scheelite-type cesium perrhenate; r²SCAN; density 4.95 g/cm³; energy above competing phases -200 meV/atom; cohesive energy 5.32 eV/atom [experimental value: CsReO4 (orthorhombic H0_4, Pnma): density = 4.99 g/cm³]
ZrTiNb2 (Fm-3m); r²SCAN; largest atomic moment 0.70 μB; magnetisation 0.20 T; size of the spin polarisation at Fermi level 8 %; lead of parallel spins over the best other order 8.3 meV per magnetic atom
rubidium platinum oxide Rb₂PtO (No. 123); HSE; computed band gap 0.09 eV
K3GeClF6 (P63mc); r²SCAN; electronic permittivity by r2SCAN 2.07
ordered Ba₀.₅Ca₀.₅RhH₃ (No. 225); r²SCAN; resistivity at 300 K of a square wire 8 nm wide in r2SCAN 9.6 μΩ cm
potassium copper hafnium selenide KCuHfSe₃ (No. 63); HSE; computed band gap 1.11 eV [experimental value: KCuHfSe3 (P21/m): band gap = 1.3 eV (powder, diffuse reflectance)]
scandium silver mercury oxide ScAg₃Hg₂O₂ (No. 164); r²SCAN; computed band gap 0.00 eV
rubidium thallium tungsten oxide RbTlWO₄ (No. 12); r²SCAN; density 6.17 g/cm³; energy above competing phases 4 meV/atom; cohesive energy 5.23 eV/atom
calcium lutetium nickel arsenide CaLuNi₂As₂ (No. 194); r²SCAN; density 7.31 g/cm³; energy above competing phases 0 meV/atom; cohesive energy 4.59 eV/atom; states at Fermi level 0.32 per eV per atom
K₂Al₂As₂O₇ (No. 164); r2SCAN+rVV10; volume 16.0 Å³/atom
ordered Hf₀.₅Ti₀.₅O₂ (No. 35); HSE; computed least direct gap 4.47 eV
Ir₂BeAl intermetallic (No. 225); r²SCAN; volume 12.2 Å³/atom
ytterbium copper germanide YbCuGe (No. 194); r²SCAN; resistivity at 300 K of a square wire 8 nm wide in r2SCAN 36.7 μΩ cm
lanthanum zirconium nitride LaZrN₂ (No. 166); r²SCAN; resistivity at 300 K of a square wire 8 nm wide in r2SCAN 36.5 μΩ cm
rubidium auride (No. 194); r²SCAN; share of sunlight that a flat surface absorbs 56 %; plasmonic quality −ε1/ε2 at 633 nm 3.20; reflectance at 633 nm 38 %; transmittance of daylight through a film 10 nm thick 94 %; contrast of the reflectance between polarisations at 633 nm 87 points; ratio of the second-greatest to the greatest of the three principal plasma energies 0.30
ZnAl2SiP4 (Pmc21); r2SCAN+rVV10; density 2.87 g/cm³; cohesive energy 4.08 eV/atom